SrYPt2 (Amm2); PET-MAD-S 1.6 (machine-learned potential); bulk modulus 67 GPa
LaAu4Sn (P6/mmm); PET-OMat-S (machine-learned potential); bulk modulus 83 GPa
molybdenum phosphide (MoP) (Pnma); DFT-r2SCAN; bulk modulus 202 GPa; vs measured: MoP (WC-type hexagonal, P-6m2): bulk modulus = 213 GPa (powder, 300 K, high-pressure synchrotron XRD)
TiRh2Ni (P4/mmm); DFT-HSE06; bulk modulus 245 GPa
CsNaHgS2 (I-4m2); vdW-DF-C09; bulk modulus 28 GPa
Cd2Gd2NiPtGe4 (C222); DFT-PBEsol; bulk modulus 104 GPa
InAl3N2P2 (P3m1); DFT-PBEsol; bulk modulus 106 GPa
Al5P2As3 (I-4m2); DFT-PBEsol; bulk modulus 78 GPa
AgRhPbS4 (Imma); DFT-PBEsol; bulk modulus 78 GPa
SrMgZnGa2 (I-4m2); PET-OMat-S (machine-learned potential); bulk modulus 41 GPa
Ta2W4Ti (R-3m); DFT-HSE06; bulk modulus 255 GPa
In5Ga2N7 (R3m); PET-OMAD-S (machine-learned potential); bulk modulus 139 GPa